Computed values

Cd2In3AlO8 (space group R-3m, no. 166) by DFT (PBEsol) -> mean atomic volume 13 Å3/atom
MoB2 (space group P63/mmc, no. 194), pressure: 16 GPa by rSCAN -> theoretical energy gap 0.0 eV; vs lab value: MoB2 (hexagonal, P6/mmm) at ambient pressure: band gap = 0 eV (metallic, no gap)
CuGeVO4 (space group Cmcm, no. 63) by PBE+U -> mean atomic volume 11 Å3/atom
ZnSe (space group P63/mmc) by DFT (LDA) -> formation energy from the elements -0.4 eV per atom; vs lab value: ZnSe (F-43m): formation enthalpy = -163 kJ/mol (298 K)
double perovskite Ba2CaMoO6, biaxially strained by +3% in the (001) plane by SCAN -> mean atomic volume 15 Å3/atom; vs lab value: unstrained Ba2CaMoO6 (Fm-3m): volume = 14.71 Å³/atom (diffraction)
PtIrGe (space group F-43m, no. 216) by PET-OMat-S (machine-learned potential) -> elastic stiffness constant C44 48.26 GPa, ν (Hill average) 0.344, polycrystalline longitudinal elastic wave velocity vl 4.343 km/s, vt (polycrystal) 2.117 km/s, Debye temperature ΘD from the average sound velocity 278.4 K
Al2Ga2NP3 (space group R3m, no. 160), pressure: 3 GPa by DFT (PBEsol) -> mean atomic volume 18 Å3/atom
In5BN6 (space group R3, no. 146) by WC (remark: doubtful: the gap is so narrow that the bands may be inverted) -> directionally averaged hole effective mass (harmonic mean) 0.694 m_e